Simulation summary

[AM05] MnCoPd3Ni3 (P4mm), Zn substituting for Ni (next to 2 Co, 2 Mn, 6 Ni and 2 Pd), 1 in 12 (remark: doubtful: it includes the strain energy of another functional's geometry): substitution energy = -0.44 eV
[HSE12s] UIrSn (P-62m): net moment = 0.71 μB per atom
[DFT (LDA)] trigonal RbNaHgF6 (rubidium sodium mercury fluoride) (P312), Rb_i^0, 27 atoms per supercell, pure elements as reference (remark: doubtful: it includes the strain energy of another functional's geometry): defect formation energy = -6.03 eV
[N12-SX] rhombohedral BaSbO3 (R-3): calculated band gap = 1.69 eV [observed: BaSbO3 (breathing-distorted cubic perovskite, Fm-3m): smallest direct gap = 2.54 eV (powder, 300 K, diffuse reflectance spectroscopy)]
[DFT (LDA)] triclinic ZnIn2S2Se2 (P1), As_Se (site 2 of 2), on 1 of 10 sublattice sites (remark: doubtful: it includes the strain energy of another functional's geometry): substitution energy = 1.84 eV
[DFT-HSE06] monoclinic MgCd4HgTe6 (magnesium cadmium mercury telluride) (Cm): calculated widest gap near the Fermi level = 1.371 eV, calculated gap between filled and empty levels = 1.371 eV
[DFT-PBEsol] monoclinic Fe5Sn intermetallic (C2/m): bulk modulus = 173 GPa
[DFT-r2SCAN] tetragonal NiTa2O6 (nickel tantalum oxide) (P4_2/mnm), vanadium atom occupying a Ta lattice site, on 1 of 8 sublattice sites: net spin moment of the cell = 8 μB, largest spin moment on one atom = 1.686 μB